gold indium chromium sulfide (AuInCr4S8) (F-43m) by r²SCAN => electron effective mass 0.17 m_0
potassium bismuth plutonium selenide (K3Bi2PuSe6) (C2/m) by r2SCAN+rVV10 shifted to the HSE06 gap => refractive index along c* at a wavelength of 589 nm 2.48, refractive index na at 589 nm 2.73, n (E ∥ b, λ = 589 nm) 2.74
intermetallic La3RhCu (P2_1/c) by r²SCAN => average volume per atom 28 Å3/atom
BaH6F8 (P-62c) by r²SCAN => electron DOS mass mde 0.59 m_0, conduction-band effective DOS at room temperature 1.1e+19 cm^-3, energy difference between the first and second conduction bands 0.72 eV, effective mass (holes) 32 m_0, hole density-of-states effective mass 21 m_0, valence band effective density of states Nv at room temperature 2.4e+21 cm^-3
yttrium cobalt selenide (Y6CoSe5) (C2/m) by HSE06 => calculated E_gap 0.0 eV
palladium germanide (Pd2Ge) (I4/mmm) by r²SCAN => ħω_p (intraband, unscreened) 6.77 eV, smallest principal value of unscreened ħω_p 5.67 eV, energy of the lowest-lying plasmon 12.73 eV, localised surface plasmon Q factor (−ε1/ε2) for 633 nm light 0.49, solar energy absorption of an opaque layer 34 %, daylight transmission at 10 nm thickness 36 %
La3YAs4 (Cmmm) by r2SCAN+rVV10 => La 5d partial density of states at the Fermi level per eV per La atom 0.029, La 4f partial density of states at the Fermi level per eV per La atom 0.011, Y 4d partial density of states at the Fermi level per eV per Y atom 0.024, As 4s partial density of states at the Fermi level per eV per As atom 0.00, As 4p partial density of states at the Fermi level per eV per As atom 0.042
scandium tungsten oxide (Sc2WO6) (P4_2/mnm) by r²SCAN => band-gap shift per unit pressure 13.8 meV/GPa, calculated slope of Eg versus the natural logarithm of volume -2.76 eV, calculated direct band gap deformation potential ∂Eg,dir/∂ln V -3.07 eV, K 200 GPa
intermetallic BaAu3Bi (C2/m) by r2SCAN+rVV10 => ħω_p (intraband, unscreened) 3.94 eV, smallest principal value of unscreened ħω_p 1.85 eV, energy of the lowest-lying plasmon 11.02 eV, localised surface plasmon Q factor (−ε1/ε2) for 633 nm light 0.27, solar energy absorption of an opaque layer 42 %, daylight transmission at 10 nm thickness 33 %
Ag6TaVS8 (P-4m2) by r²SCAN => r²SCAN bandgap excluding SOC 1.02 eV
intermetallic V2MoRu3 (P4/mmm) by r²SCAN => occupation n_3d per V atom 3.8, occupied V 3d band centre relative to EF -3.03 eV, occupation n_4d per Mo atom 5.2, occupied Mo 4d band centre relative to EF -2.74 eV, occupation n_4d per Ru atom 7.3, occupied Ru 4d band centre relative to EF -3.46 eV
CH2N6O2 (P-1) by r2SCAN+rVV10 => average volume per atom 11 Å3/atom; vs measured: volume 11.54 Å³/atom (293 K, diffraction)
V2RhAl2 (I4/mmm) by r²SCAN => ħω_p (intraband, unscreened) 4.02 eV, smallest principal value of unscreened ħω_p 2.73 eV, energy of the lowest-lying plasmon 18.84 eV, solar energy absorption of an opaque layer 48 %, daylight transmission at 10 nm thickness 24 %, width of the photon-energy range with hyperbolic dispersion 0.00 eV
cesium cerium copper sulfide (CsCeCuS3) (Cmcm) by r2SCAN+SOC => valence-band spin-splitting energy 0.00 meV, valence-band spin-splitting coefficient α 0.00 eV Å, conduction-electron spin splitting 0.00 meV, spin-splitting parameter α of the conduction band 0.00 eV Å
intermetallic Mn3CoNi12 (P4/mmm) by r2SCAN+SOC => orbital moment of Co for c-axis magnetisation 0.075 Bohr magnetons, cobalt orbital moment m_orb for S ∥ a 0.075 Bohr magnetons
sodium lithium mercury selenide (NaLiHgSe2) (C2/m) by r2SCAN+rVV10 => average volume per atom 24 Å3/atom